DFT results

Task: estimate the EAM (force field) result for intermetallic PdNi5 (P-6m2, hexagonal).
Answer: isotropic shear modulus μ (Hill approximation) 61.18 GPa, E_VRH 161.6 GPa, elastic modulus C11 267.2 GPa, elastic modulus C12 133.7 GPa, elastic modulus C13 82.00 GPa and elastic modulus C33 232.3 GPa

Task: estimate the PET-OMat-S (machine-learned potential) result for TaNbCN (P3m1, trigonal).
Answer: isotropic shear modulus μ (Hill approximation) 41.43 GPa, E_VRH 116.8 GPa, elastic modulus C11 253.0 GPa, elastic modulus C12 176.9 GPa, elastic modulus C13 192.6 GPa and elastic modulus C33 337.0 GPa

Q: What does MACE-MPA-0 (machine-learned potential) give for the gadolinium gallium aluminum oxide GdGa2AlO6 (R3, rhombohedral)?
A: The isotropic shear modulus μ (Hill approximation) is 71.87 GPa, the E_VRH is 187.9 GPa, the elastic modulus C11 is 309.8 GPa, the elastic modulus C12 is 145.2 GPa, the elastic modulus C13 is 87.16 GPa and the elastic modulus C33 is 235.8 GPa.

Task: estimate the MACE-MPA-0 (machine-learned potential) result for intermetallic Fe6PtPd5 (P4/mmm, tetragonal).
Answer: isotropic shear modulus μ (Hill approximation) 75.54 GPa, E_VRH 197.8 GPa, elastic modulus C11 307.4 GPa, elastic modulus C12 78.33 GPa, elastic modulus C13 138.5 GPa and elastic modulus C33 232.2 GPa

Task: estimate the MACE-MPA-0 (machine-learned potential) result for iron orthovanadate (Cmmm, orthorhombic) (remark: not the ground state).
Answer: isotropic shear modulus μ (Hill approximation) 77.66 GPa, E_VRH 201.4 GPa, VRH Poisson's ratio 0.297, longitudinal acoustic velocity (polycrystalline average) 7.740 km s⁻¹, transverse wave speed cT in a polycrystalline solid 4.162 km s⁻¹ and elastic-constant Debye temperature TD 631.0 K

Q: What does PET-OMat-S (machine-learned potential) give for the indium gallium aluminum arsenide InGaAl5As7 (Cm, monoclinic)?
A: The isotropic shear modulus μ (Hill approximation) is 36.83 GPa and the E_VRH is 92.40 GPa.

Task: estimate the SevenNet-0 (machine-learned potential) result for TaSiC2 (P63mc, hexagonal) (remark: doubtful: it relaxed to a cell whose proportions differ from the given one's by over 8%).
Answer: isotropic shear modulus μ (Hill approximation) 62.43 GPa, E_VRH 168.5 GPa, elastic modulus C11 284.8 GPa, elastic modulus C12 136.4 GPa, elastic modulus C13 159.4 GPa and elastic modulus C33 213.4 GPa

Q: What does PET-OMAD-S (machine-learned potential) give for the hafnium titanium carbide Hf2TiC3 (P-3m1, trigonal)?
A: The isotropic shear modulus μ (Hill approximation) is 167.8 GPa, the E_VRH is 404.9 GPa, the elastic modulus C11 is 449.4 GPa, the elastic modulus C12 is 118.6 GPa, the elastic modulus C13 is 126.8 GPa and the elastic modulus C33 is 424.9 GPa.

Task: estimate the PET-OMAD-S (machine-learned potential) result for Ga5Al3Sb3As5 (P3m1, trigonal).
Answer: isotropic shear modulus μ (Hill approximation) 31.28 GPa, E_VRH 79.49 GPa, elastic modulus C11 100.4 GPa, elastic modulus C12 40.20 GPa, elastic modulus C13 29.04 GPa and elastic modulus C33 123.3 GPa

Task: estimate the PET-OMat-S (machine-learned potential) result for intermetallic Ta2MnFe (P4/mmm, tetragonal).
Answer: isotropic shear modulus μ (Hill approximation) 85.61 GPa, E_VRH 226.7 GPa, elastic modulus C11 352.7 GPa, elastic modulus C12 146.1 GPa, elastic modulus C13 148.7 GPa and elastic modulus C33 341.1 GPa

Task: estimate the DFT-PBEsol result for MgCdSe2 (P3m1).
Answer: isotropic shear modulus μ (Hill approximation) 13.94 GPa, E_VRH 38.33 GPa, elastic modulus C11 71.02 GPa, elastic modulus C12 44.47 GPa and elastic modulus C13 37.79 GPa

Task: estimate the PET-OMat-S (machine-learned potential) result for Ge2SSe (R-3m, rhombohedral).
Answer: isotropic shear modulus μ (Hill approximation) 33.92 GPa, E_VRH 85.03 GPa, elastic modulus C11 102.0 GPa, elastic modulus C12 28.86 GPa, elastic modulus C13 43.27 GPa and elastic modulus C33 82.94 GPa

Q: What does MACE-MPA-0 (machine-learned potential) give for YScH6O6 (P-6, hexagonal) (remark: doubtful: the cell is unstable against strain in DFT)?
A: The isotropic shear modulus μ (Hill approximation) is 20.22 GPa, the E_VRH is 55.63 GPa, the elastic modulus C11 is 80.36 GPa, the elastic modulus C12 is 52.04 GPa, the elastic modulus C13 is 76.50 GPa and the elastic modulus C33 is 189.2 GPa.

Q: What does EAM (force field) give for FeCo2Ni (Pmm2)?
A: The isotropic shear modulus μ (Hill approximation) is 56.28 GPa, the E_VRH is 151.5 GPa, the VRH Poisson's ratio is 0.346, the longitudinal acoustic velocity (polycrystalline average) is 5.257 km s⁻¹, the transverse wave speed cT in a polycrystalline solid is 2.551 km s⁻¹ and the elastic-constant Debye temperature TD is 382.0 K.

Task: estimate the PET-MAD-S 1.6 (machine-learned potential) result for intermetallic LiCu3Sn2 (P-3m1, trigonal).
Answer: isotropic shear modulus μ (Hill approximation) 18.64 GPa, E_VRH 51.41 GPa, elastic modulus C11 86.71 GPa, elastic modulus C12 68.07 GPa, elastic modulus C13 47.66 GPa and elastic modulus C33 140.5 GPa

Task: estimate the SevenNet-0+D3(BJ) (machine-learned potential) result for tritin tetranitride (I-43d, cubic).
Answer: isotropic shear modulus μ (Hill approximation) 38.41 GPa, E_VRH 98.91 GPa, elastic modulus C11 102.2 GPa, elastic modulus C12 65.31 GPa and elastic modulus C44 62.51 GPa
When Sn3N4 (γ, spinel, Fd-3m) is measured, the shear modulus is 64 GPa (nanoindentation).

Q: What does EAM (force field) give for ZrTa (Cmmm)?
A: The isotropic shear modulus μ (Hill approximation) is 52.24 GPa, the E_VRH is 140.2 GPa, the structural energy difference relative to the P-3m1 form is -111.1 meV atom⁻¹, the VRH Poisson's ratio is 0.342, the longitudinal acoustic velocity (polycrystalline average) is 4.417 km s⁻¹ and the transverse wave speed cT in a polycrystalline solid is 2.164 km s⁻¹.

Task: estimate the SevenNet-l3i5+D3(BJ) (machine-learned potential) result for rutile hafnium(IV) oxide.
Answer: isotropic shear modulus μ (Hill approximation) 96.68 GPa, E_VRH 253.2 GPa, structural energy difference relative to the Pca21 form 20.76 meV atom⁻¹ and VRH Poisson's ratio 0.309
When HfO2 (P21/c) is measured, the shear modulus is 109.2 GPa (powder, sonic resonance at room temperature). When HfO2 (phase not stated) is measured, the Young's modulus is 220 GPa and the Poisson's ratio is 0.2.

Q: What does PET-MAD-S 1.6 (machine-learned potential) give for zinc-blende ZnSe (F-43m, cubic)?
A: The isotropic shear modulus μ (Hill approximation) is 30.26 GPa, the E_VRH is 77.82 GPa, the elastic modulus C11 is 86.43 GPa, the elastic modulus C12 is 47.56 GPa and the elastic modulus C44 is 40.72 GPa.
As measured, ZnSe (F-43m) has a shear modulus of 29 GPa (polycrystal, 298 K), a Young's modulus of 71 GPa (polycrystal), a C11 of 89.5 GPa (cubic, single crystal, 300 K, ultrasonic), a C12 of 52.4 GPa (zinc blende) and a C44 of 39.84 GPa (zinc blende).

Q: What does PET-MAD-S 1.6+D3(BJ) (machine-learned potential) give for sphalerite (zinc monosulfide)?
A: The isotropic shear modulus μ (Hill approximation) is 34.41 GPa, the E_VRH is 89.99 GPa, the elastic modulus C11 is 105.4 GPa, the elastic modulus C12 is 64.25 GPa and the elastic modulus C44 is 48.57 GPa.
In the lab, ZnS (F-43m) shows a shear modulus of 31.5 GPa (cubic), a Young's modulus of 74.5 GPa (zinc blende), a C11 of 107.9 GPa (cubic, single crystal, 298 K), a C12 of 65.3 GPa (zincblende, 300 K) and a C44 of 46.2 GPa (cubic ZnS structure).

Q: What does EAM (force field) give for intermetallic FePtCo (P3m1, trigonal)?
A: The isotropic shear modulus μ (Hill approximation) is 48.37 GPa, the E_VRH is 133.0 GPa, the elastic modulus C11 is 282.4 GPa, the elastic modulus C12 is 152.1 GPa, the elastic modulus C13 is 114.2 GPa and the elastic modulus C33 is 269.2 GPa.

Q: What does MACE-MPA-0 (machine-learned potential) give for the manganese iron cobalt silicide MnFeCoSi (F-43m, cubic)?
A: The isotropic shear modulus μ (Hill approximation) is 80.96 GPa, the E_VRH is 207.5 GPa, the elastic modulus C11 is 205.5 GPa, the elastic modulus C12 is 135.1 GPa, the elastic modulus C44 is 139.9 GPa and the VRH Poisson's ratio is 0.282.

Q: What does PET-OMat-S (machine-learned potential) give for the chromium titanium niobium nitride CrTi4NbN6 (P-3m1, trigonal)?
A: The isotropic shear modulus μ (Hill approximation) is 134.7 GPa, the E_VRH is 343.5 GPa, the elastic modulus C11 is 438.7 GPa, the elastic modulus C12 is 156.7 GPa, the elastic modulus C13 is 178.2 GPa and the elastic modulus C33 is 385.6 GPa.

Task: estimate the MACE-MPA-0 (machine-learned potential) result for intermetallic Fe2Ni (Cmme, orthorhombic).
Answer: isotropic shear modulus μ (Hill approximation) 60.54 GPa, E_VRH 164.5 GPa, VRH Poisson's ratio 0.358, longitudinal acoustic velocity (polycrystalline average) 5.827 km s⁻¹, transverse wave speed cT in a polycrystalline solid 2.736 km s⁻¹ and elastic-constant Debye temperature TD 404.3 K
In experiments on Fe2Ni (alloy, Fm-3m), the Debye temperature is 372.7 K (from elastic constants, from ultrasonic elastic constants at 298 K).